Calculated properties

Compound, Space group, Case, measured, Functional, Remark, Result
zircon-type yttrium vanadate, -, "Ni-on-vanadium substitution, sublattice concentration 1/8", "undoped YVO4 (I41/amd): band gap = 3.7 eV (phosphor host, Eu activated)", DFT-HSE06, "doubtful: the run may have ended in a false, metastable or unconverged electronic or spin state", computed widest gap near the Fermi level 1.900 eV; computed gap between filled and empty levels 1.900 eV; net spin moment of the cell 1 μB; largest spin moment on one atom 0.652 μB
MgO, Fm-3m, "Be substituting for Mg, 1 in 27", undoped MgO (Fm-3m): band gap = 7.8 eV, RS-DDH, -, computed widest gap near the Fermi level 7.739 eV; computed gap between filled and empty levels 7.739 eV
cubic K2 N6 Ni1 O12 Pb1, Fm3̄, "C-on-N substitution, sublattice concentration 1/12", -, DD-RSH-CAM, -, computed widest gap near the Fermi level 4.608 eV; computed gap between filled and empty levels 4.608 eV; net spin moment of the cell 3 μB; largest spin moment on one atom 1.819 μB
LiNbO2, P63/mmc, "V substituting for Nb, 1 in 8", -, HISS, -, computed widest gap near the Fermi level 2.078 eV; computed gap between filled and empty levels 2.078 eV